DFT results

Q: What does DFT (LDA) give for the Fe-Co-Ni-Sn compound Fe3CoNi2Sn6 (space group Cmmm, No. 65)?
A: The net magnetic moment μ is 0.4 Bohr magnetons per atom.

Q: What does DFT-PBEsol give for a C-on-B substitution (site 2 of 2) in scandium niobium boride ScNbB4 (space group Pmmm, No. 47) (1/16 substitution) (remark: doubtful: it includes the strain energy of another functional's geometry)?
A: The energy of substitution is 1.4 eV.

Task: estimate the DFT (LDA) result for the (100) surface of Sr2TiSnO6 (space group I4/m) (11.2 Å film).
Answer: electron affinity 3.9 eV

Task: estimate the SevenNet-0+D3(BJ) (machine-learned potential) result for the scandium indium aluminum nitride Sc3In2AlN6 (space group C2/m, No. 12).
Answer: Voigt–Reuss–Hill shear modulus 93.02 GPa, Young's modulus (Voigt–Reuss–Hill average) 242.3 GPa, ν_H 0.303, isotropic aggregate V_P 7.476 km/s, polycrystalline shear wave velocity 3.978 km/s and θ_D^el 591.5 K

Q: What does DFT-PBE give for the (0001) surface of D019 MgCd3 (space group P63/mmc) (10.0 Å film) (remark: doubtful: it includes the strain energy of another functional's geometry)?
A: The surface energy γ is 0.3 J m-2.

Task: estimate the DFT-PBE result for the (11-20) surface plane of ordered Ga0.5Al0.5N (space group P3m1, No. 156) (4.7 Å thick).
Answer: theoretical energy band gap 1.6 eV

As measured, Nb3Sn (Pm-3n) has a volume of 18.64 Å³/atom (diffraction).
Task: estimate the PET-MAD-S 1.6 (machine-learned potential) result for A15 Nb3Sn.
Answer: volume per atom 19 Å^3/atom

Task: estimate the DFT-PBE result for the (311) surface plane of Ge (H-capped slab of thickness 7.0 Å).
Answer: ionisation energy 4.9 eV